costibite (cobalt antimony sulfide), at p = 7.5 GPa by PBEsol -> V/N 15.6 A^3/atom [observed: CoSbS (Pmn21) at ambient pressure: volume 17.15 Å³/atom (diffraction)]
CSiO4 (space group I41md), -2.4% uniaxial strain along [110] by PBEsol -> V/N 9.5 A^3/atom
TiNbSi2 (space group Cmmm), +1.2% biaxial strain in the (001) plane by PBE -> V/N 15.6 A^3/atom
Bi2TiAlO6 (bismuth titanium aluminum oxide) (space group No. 123) by CHGNet 0.3.0 (machine-learned potential) -> V/N 11.7 A^3/atom
CsKY2Cd2N4 (space group No. 121) by PBEsol -> V/N 23.1 A^3/atom
VPt3Te8 (vanadium platinum telluride) (space group No. 10) by PBE+D3(BJ) -> V/N 24.5 A^3/atom
Al2NP (space group No. 160), ordered Pm structure with 50% unlike-atom pairs by MACE-MPA-0 (machine-learned potential) -> V/N 15.2 A^3/atom
As2O5 (arsenic(V) oxide) (space group No. 43), -1.2% biaxial strain parallel to (100) by MACE-MPA-0 (machine-learned potential) -> V/N 16.6 A^3/atom [observed: unstrained As2O5 (P212121): volume 12.07 Å³/atom (diffraction)]
AlGa5P3As3 (space group P3m1), at 4.5 GPa by GFN1-xTB (tight binding) -> V/N 21.5 A^3/atom
Zr2P (zirconium phosphide) (space group No. 189) by RPBE -> V/N 19.1 A^3/atom
Li-Pb compound Li2Pb (space group No. 225) by PBE -> V/N 24.7 A^3/atom
cubic lead hafnate by LDA -> V/N 13.6 A^3/atom [observed: PbHfO3 (Pbam): volume 14.12 Å³/atom (diffraction)]
B2 CoFe by LDA -> V/N 10.6 A^3/atom [observed: volume 11.66 Å³/atom (diffraction)]
B2 TiRu, -0.8% biaxial strain parallel to (110) by SevenNet-l3i5 (machine-learned potential) -> V/N 14.6 A^3/atom [observed: unstrained TiRu (Pm-3m): volume 14.47 Å³/atom (diffraction)]
KF (potassium fluoride) (space group No. 225) by PBEsol+SOC -> V/N 18.7 A^3/atom [observed: volume 19.11 Å³/atom (diffraction)]
RbInZr2O6 (space group I-42m) by PBE -> V/N 13.7 A^3/atom
Ca2ZrSnO6 (calcium zirconium tin oxide) (space group No. 123) by PBE -> V/N 13.7 A^3/atom
Zr2HfCN2 (space group No. 156) by vdW-DF-cx -> V/N 12.1 A^3/atom
xenotime-type lutetium phosphate, at p = 10 GPa by PBEsol -> V/N 10.8 A^3/atom [observed: LuPO4 (I41/amd) at ambient pressure: volume 11.45 Å³/atom (diffraction)]
Sn2OH2 (space group C2/m), +1.5% biaxial strain in the (010) plane by LDA -> V/N 15.3 A^3/atom
AlGe2TaO6 (space group No. 225), at p = 6 GPa by LDA -> V/N 10.6 A^3/atom
Pt-Ag compound PtAg5 (space group No. 164) by EAM (force field) -> V/N 16.4 A^3/atom
rock salt lanthanum monotelluride (space group No. 225) by CHGNet 0.3.0 (machine-learned potential) -> V/N 34.2 A^3/atom [observed: volume 33.11 Å³/atom (diffraction)]
Sn4Hf3GeN8 (space group No. 6), +1% biaxial strain parallel to (100) by PET-OMat-S (machine-learned potential) -> V/N 16.8 A^3/atom
MoVS4 (molybdenum vanadium sulfide) (space group No. 187) by rev-vdW-DF2 -> V/N 17.4 A^3/atom
diamond cubic silicon by GFN1-xTB (tight binding) -> V/N 22.0 A^3/atom [observed: volume 20.02 Å³/atom (diffraction)]
Sc2InGa2N5 (scandium indium gallium nitride) (space group No. 71) by PBEsol -> V/N 10.9 A^3/atom
HfSiC2 (space group No. 186) by PBE -> V/N 13.3 A^3/atom
Sr2InTaO6 (space group P4/mmm) by PBEsol -> V/N 13.7 A^3/atom [observed: Sr2InTaO6 (C2/m): volume 13.61 Å³/atom (diffraction)]
NaBiS2 (sodium bismuth sulfide) (space group No. 141), uniaxial strain ∥ [100]: +2.4% by MACE-MPA-0 (machine-learned potential) -> V/N 24.4 A^3/atom
AgAl (space group P-6m2) by revPBE -> V/N 17.3 A^3/atom [observed: AgAl (R-3m): volume 17.18 Å³/atom (diffraction)]
Ge3Sn (space group No. 156) by PET-OMAD-S (machine-learned potential) -> V/N 25.7 A^3/atom